When Sr3Ca3HfO8 in C2/m (+1% uniaxial strain along [001]) is calculated with r2SCAN, the volume is 16.1 Å³ per atom.
In the lab, TaC (Fm-3m) shows a volume of 11.04 Å³/atom (diffraction). We ran r2SCAN on rock-salt tantalum(IV) carbide and found that its volume is 11.2 Å³ per atom.
We ran vdW-DF3-opt1 on Pt2S2Se4Sn in P3m1 and found that its density of states within about 0.2 eV of the Fermi level is 0.123 states/eV per atom.
When CuNpSe2 in P21/c is calculated with PBEsol, the net moment is 1.00 μB per atom.
When Cd6S2Se5Zn in R3m (-2.4% biaxial strain in the (0001) plane) is calculated with HSE06, the calculated band gap is 1.54 eV.
We ran r2SCAN on Al4Pt3Ru in P4/mmm and found that its energy of formation is -0.98 eV per atom.
When Ge5Sr2Zn3 in P-4m2 is calculated with r2SCAN, the energy of formation is -0.26 eV per atom.
We ran HSE06 on CNNaO in R3m (-1.2% biaxial strain in the (0001) plane) and found that its calculated smallest direct gap is 6.077 eV.
We ran AM05 on Co3Mo3Ru2 in Pmm2 (remark: doubtful: it includes the strain energy of another functional's geometry) and found that its energy of formation is 0.19 eV per atom.
In the lab, BiLiO2 (Ibam) shows a volume of 14.51 Å³/atom (diffraction). When BiLiO2 in P4/nmm is calculated with HSE06+D3, the volume is 13.8 Å³ per atom.
We ran r2SCAN on CrMn2Pt in Fm-3m (on the lattice of CrMn2Co) (remark: doubtful) and found that its net moment is 1.45 μB per atom.
When Nb2Sb4Si4TaV in I4mm is calculated with PET-OMat-S (machine-learned potential), the bulk modulus is 134 GPa.